DFT results

| formula | symmetry | case | functional | volume [Å³ per atom] | lab value |
|---|---|---|---|---|---|
| tetragonal B1 F4 Ga1 | I-42m | - | DFT-r2SCAN | 15.1 | - |
| rhombohedral C1 Ge3 Si3 Ta1 | R3m | - | DFT-r2SCAN | 18.8 | - |
| tetragonal MnRe3Ga4Si4 (manganese rhenium gallium silicide) | I4mm | uniaxially strained by +1.5% along [110] | DFT-r2SCAN | 13.4 | - |
| orthorhombic Ag2 Hg1 S2 Se2 Sn1 | Fmm2 | - | DFT-r2SCAN | 26.4 | - |
| rock-salt InN | Fm-3m | - | DFT-PBEsol | 12.6 | InN (P63mc): volume 15.39 Å³/atom (diffraction) |
| hexagonal Sc3GaO (scandium gallium oxide) | P63/mmc | - | DFT-r2SCAN | 16.6 | - |
| monoclinic H1 Na1 Se1 | P21/m | - | PET-OMAD-S (machine-learned potential) | 18.7 | - |
| orthorhombic Rb-Cu-Bi compound Rb2CuBi | Cmcm | - | PET-OMat-S (machine-learned potential) | 39.0 | - |
| tetragonal Li-Al compound Li8Al | I4/mmm | - | DFT-r2SCAN | 19.0 | - |
| LuZr3N4 | Pm-3m | - | DFT-PBEsol | 12.0 | - |
| tetragonal Ag1 Au1 Cu1 Sb1 Se4 | I-4 | - | PET-MAD-S 1.6 (machine-learned potential) | 25.6 | - |
| trigonal C4 Si1 Ti2 V1 | P3m1 | uniaxially strained by -0.5% along [11-20] | PET-OMat-S (machine-learned potential) | 12.1 | - |
| bcc V | - | - | vdW-DF3-opt2 | 13.1 | volume 13.88 Å³/atom (diffraction) |
| hexagonal Ge1 Se2 | P63mc | biaxial ε∥ = -1.5%, (0001) plane | optPBE-vdW | 23.8 | - |
| tetragonal Mg-La-Zn compound Mg2LaZn4 | I4/mmm | - | r2SCAN+rVV10+SOC | 19.1 | - |
| rock-salt ZrC | - | uniaxially strained by -1% along [111] | SG4 | 12.6 | unstrained ZrC (Fm-3m): volume 12.98 Å³/atom (298 K, diffraction) |
| Cs2Sb2STe3 | P1 | - | DFT-r2SCAN | 45.2 | - |
| trigonal Cd3 Mg1 S3 Se1 | P3m1 | external pressure of 3 GPa | DFT-HSE06 | 24.5 | - |
| monoclinic K2PdO3 (potassium palladium oxide) | C2/m | - | DFT-HSE06 | 13.9 | - |
| tetragonal Ag1 Ge1 In1 Se4 | I-4 | - | PET-OMat-S (machine-learned potential) | 27.7 | - |
| BaGeAs2O8 | C2/m | -0.5% biaxial strain in the (001) plane | SevenNet-l3i5+D3(BJ) (machine-learned potential) | 14.1 | - |
| orthorhombic Zr-Pd-Zn compound Zr4PdZn | Cmmm | - | r2SCAN+SOC | 20.3 | - |
| hexagonal YMgB4 (yttrium magnesium boride) | P6/mmm | superlattice with a 2 + 2 repeat | DFT-PBEsol | 10.6 | - |
| ZrZn2 | P63/mmc | - | DFT-r2SCAN | 16.8 | ZrZn2 (Fd-3m): volume 16.86 Å³/atom (diffraction) |